DFT results

Within MGGAC, Fe4Cs7F15 [P2_1/c] is found to have a largest spin moment on one atom of 3.745 μB.
PdCo(11-20) [P-6m2] (film thickness 5.3 Å) was studied in HSE06, where its largest spin moment on one atom equals 2.522 μB.
Within vdW-DF2, FeC6N6H8O2 [C2/m] is found to have a largest spin moment on one atom of 3.613 μB.
Within optB88-vdW, Cu3TiO4 [P2/m] (remark: doubtful: the moment doesn't fit the electron count, so bands are partly filled on this k-mesh) is found to have a largest spin moment on one atom of 0.482 μB.
Experimentally, Ni2SiO4 (Pnma) has an ordered moment of 2.03 μB (for Ni, 2 K, neutron powder diffraction). Ni2SiO4 [Fd-3m] was studied in r2SCAN+rVV10, where its largest spin moment on one atom equals 1.683 μB.
Within PBEsol, Mg16PSe15 [Imm2] is found to have a largest spin moment on one atom of 0.438 μB.
A substitutional cobalt impurity at the iron site (Co_Fe) in FeZr3N [Cmcm] (substitution level 1/6) was studied in r2SCAN (remark: doubtful), where its largest spin moment on one atom equals 1.858 μB.
VMo3Se4Te4 [P3m1] was studied in r2SCAN+rVV10, where its largest spin moment on one atom equals 1.117 μB.
Within HLE16, Ir substituting for Ga in InGaZnO4 [R3m] (1 in 4) (remark: doubtful: differences from other cells or methods may come from unequal k-meshes, smearings or other settings) is found to have a largest spin moment on one atom of 1.492 μB.
A substitutional platinum impurity at the nickel site (Pt_Ni) in nickel cobaltite [I4_1/amd] (substitution level 1/4) was studied in r2SCAN, where its largest spin moment on one atom equals 1.570 μB.
Within r2SCAN, Mn3Ge(311) [Pm-3m] (film thickness 4.3 Å) (remark: doubtful: this method may have relaxed the cell to another structure than the given one) is found to have a largest spin moment on one atom of 4.199 μB.
CoCaO2 [Cmmm] was studied in SCAN+rVV10, where its largest spin moment on one atom equals 2.680 μB.
Within r2SCAN, a substitutional arsenic impurity at the selenium site (As_Se) in sodium hydrogen selenide [Ama2] (substitution level 1/16) (remark: doubtful: the result may have an error that comes from the set-up or the analysis) is found to have a largest spin moment on one atom of 0.095 μB.
Within r2SCAN, Cu3CaSi4O12 [Im-3] is found to have a largest spin moment on one atom of 0.690 μB, a Poisson's ratio (Hill average) of 0.225, a longitudinal speed of sound in a polycrystal of 9.929 km/s, a transverse speed of sound in a polycrystal of 5.913 km/s and an elastic Debye temperature of 960.8 K.
A substitutional tellurium impurity at the bromine site (Te_Br) (next to 5 Cs and 1 Rb) in ordered Cs0.75Rb0.25Br [Cmmm] (substitution level 1/16) was studied in PBEsol (remark: doubtful: two programs disagree under PBEsol), where its largest spin moment on one atom equals 0.754 μB.
VY2O5 [C2/c] was studied in TASK, where its largest spin moment on one atom equals 1.006 μB.
Within r2SCAN, W2CuCaO8 [P-1] is found to have a largest spin moment on one atom of 0.682 μB.
S substituting for Cl (site 2 of 4) in GaAlCl4 [P21/c] (1 in 16) was studied in r2SCAN+rVV10 (remark: doubtful: the result may have an error that comes from the set-up or the analysis), where its largest spin moment on one atom equals 0.273 μB.
Within HSE06, the (11-20) surface of CsCrTe2 [R-3m] (4.1 Å film) is found to have a largest spin moment on one atom of 3.553 μB.
AgNiF2(11-20) [R-3m] (film thickness 7.3 Å) was studied in PBEsol, where its largest spin moment on one atom equals 1.645 μB.
Within HISS, hexagonal gadolinium oxide [P-3m1] is found to have a largest spin moment on one atom of 6.914 μB.
Within r2SCAN, CsCl-type CoSc(110) (film thickness 10.9 Å) is found to have a largest spin moment on one atom of 1.393 μB.
Within HSE06+SOC, a neutral I vacancy in TlMnSbI6 [P312] (27-atom cell) is found to have a largest spin moment on one atom of 4.554 μB and a largest orbital moment on one atom, in size of 0.015 μB.
MnMg3O4(100) [I4/mmm] (film thickness 4.3 Å) was studied in HSE06 (remark: not the ground state), where its largest spin moment on one atom equals 4.365 μB.